First-principles data

orthorhombic Na2Pb2O5 (Cmcm)
functional: r2SCAN meta-GGA
G: 23 GPa
Young modulus: 63 GPa

tetragonal Ba2ReO5(CN) (P4mm)
functional: r2SCAN+rVV10
min. optical phonon freq.: -155 cm^-1
highest zone-centre phonon wavenumber with the longitudinal-optical (LO) correction: 2075 cm^-1

orthorhombic K3MoOHS4 (Pmn21)
functional: HSE06 hybrid DFT
theoretical band-gap energy: 2.8 eV

cubic ScRu2Al (Fm-3m)
functional: PBEsol, quasi-harmonic to first order
orientationally averaged linear TEC α at T = 300 K (GGA-PBEsol): 9.3 ×10⁻⁶ K⁻¹
PBEsol mean coefficient of linear thermal expansion (CLTE) between 300 and 1000 K: 10.1 ×10⁻⁶ K⁻¹
PBEsol Grüneisen parameter γ at 300 K: 1.86

tetragonal BaCd2Ge2 (I4/mmm)
functional: r2SCAN meta-GGA
E_f: -0.4 eV per atom

tetragonal ScNb3C4 (P4/mmm)
functional: r2SCAN+rVV10
degree of current spin polarization (negative when minority-spin dominated): 0.0 %
Fermi velocity (RMS average): 6.58 10⁵ m/s
minimum plasma energy ħω_p over all directions: 3.84 eV
ρ0λ: 13.2 10⁻¹⁶ Ω m²
product of bulk resistivity and mean free path along the most favourable axis: 10.9 10⁻¹⁶ Ω m²
ρλ along the worst axis: 22.3 10⁻¹⁶ Ω m²

monoclinic CsTaB2O6 (Cm)
functional: HSE06 hybrid DFT
atomic volume: 15 Å³ per atom
measured: CsTaB2O6 (Pmn21): volume 14.41 Å³/atom (diffraction)

tetragonal BaInGa3 (I4mm)
functional: r2SCAN meta-GGA
theoretical band-gap energy: 0.0 eV

orthorhombic scandium sesquiselenide (Immm)
functional: r2SCAN meta-GGA
density ρ: 4.43 g cm⁻³
signed distance to the hull of all other phases (positive above): 27 meV atom⁻¹
cohesive energy per atom: 5.07 eV per atom
measured: Sc2Se3 (Fddd): cohesive energy 4.91 eV per atom (heats of formation); Sc2Se3 (Sc2S3 type, orthorhombic, Fddd): density 4.55 g/cm³ (298 K)

monoclinic KTa(PO4)2 (C2/c), temperature: 300
functional: Boltzmann equation in r2SCAN
κl,avg at T = 300 K (r²SCAN): 0.95 W/m·K
lattice thermal conductivity along the least conductive direction at 300 K (BTE, r2SCAN): 0.49 W/m·K
ratio of maximum to minimum directional lattice thermal conductivity at 300 K from the Boltzmann transport equation with the r2SCAN functional: 2.59
r2SCAN BTE mode-averaged phonon linewidth normalized by frequency at 300 K: 6.7 %
wave-like tunneling fraction of the lattice thermal conductivity at 300 K from the Boltzmann transport equation with r2SCAN: 33 %

hexagonal Ac2Al2I (P63/mmc)
functional: r2SCAN+rVV10
atomic volume: 32 Å³ per atom

orthorhombic indium thiobromide (Pmmn)
functional: r2SCAN meta-GGA
effective mass of electrons: 0.55 m_0